First-principles data

1. In₄GeSb₂Te (space group I-42m, tetragonal): HSE calculated smallest direct gap 0.304 eV
2. Nb₂V₆SiGe₃ (space group C2, monoclinic): r²SCAN density of states within about 0.4 eV of the Fermi level 0.852 states/eV per atom
3. Co₂PtAl₄ (space group R-3m, rhombohedral): HSE bulk modulus 170 GPa
4. VIr₂Zn (space group P4/mmm, tetragonal): r²SCAN density of states within about 0.2 eV of the Fermi level 0.720 states/eV per atom, mean Fermi velocity 5.050 10⁵ m/s, shear modulus (Hill average) 95.56 GPa, Young's modulus (Hill average) 252.7 GPa, elastic constant C11 390.9 GPa, elastic constant C12 135.3 GPa
5. SrAuAs (space group P-6m2, hexagonal), (0001) plane strained biaxially by -1.2%: HSE03+SOC density of states within about 0.2 eV of the Fermi level 0.203 states/eV per atom, mean Fermi velocity 4.122 10⁵ m/s, energy relative to the unstrained cell 4.530 meV/atom, mean in-plane stress, positive in tension -2.412 GPa
6. Fe₄TiSi₃ (space group P4/mmm, tetragonal), (001) plane strained biaxially by -1%: AM05 density of states within about 0.2 eV of the Fermi level 0.244 states/eV per atom
7. K₃Rb₃H₄Br₂ (space group C2, monoclinic): BLYP+D3 formation energy -1.0 eV/atom
8. tetragonal TiRh: r²SCAN lattice constant a 2.941 Å, lattice constant c 3.413 Å, density 8.481 g/cm³, mean distance to the nearest neighbour 2.690 Å, shortest distance from Ti to its first shell of neighbours 2.690 Å, longest distance from Ti to its first shell of neighbours 2.941 Å; vs observed: a = 2.988, c = 3.35 Å (diffraction); TiRh (phase not stated): density = 8.31 g/cm³
9. ZnSiSe (space group P3m1), at 1 GPa: r²SCAN density of states within about 0.2 eV of the Fermi level 0.298 states/eV per atom, mean Fermi velocity 8.986 10⁵ m/s
10. Ir₄NiCu (space group P3m1, trigonal), lattice fixed to that of Co₄NiCu: r²SCAN reflectance at 589 nm 73.96 %, refractive index at 589 nm 2.683, extinction coefficient at 589 nm 5.258, refractive index at 193 nm 1.173, extinction coefficient at 193 nm 2.528
11. Mg₄TaNbO₉ (space group P3c1, trigonal): HSE calculated band gap 5.5 eV
12. Ta₂Mo₅ (space group C2/m, monoclinic): EAM (force field) shear modulus (Hill average) 104.3 GPa, Young's modulus (Hill average) 273.6 GPa, Poisson's ratio (Hill average) 0.311, longitudinal speed of sound in a polycrystal 5.557 km/s, transverse speed of sound in a polycrystal 2.909 km/s, elastic Debye temperature 382.9 K
13. TaVGe (space group Imma, orthorhombic), under uniaxial strain of -2.4% in the [100] direction: r²SCAN+SOC volume 15 Å³/atom
14. Ba₅Sr₃Ca₂Zn₂ (space group Imm2, orthorhombic): r²SCAN+SOC calculated band gap 0.0 eV
15. silicon dioxide (space group P6₃22, hexagonal), under uniaxial strain of -0.8% in the [0001] direction: r²SCAN volume 16 Å³/atom; vs observed: unstrained SiO2 (P3221): volume = 12.56 Å³/atom (diffraction)
16. GeClBr (space group C2/m): HSE calculated smallest direct gap 3.383 eV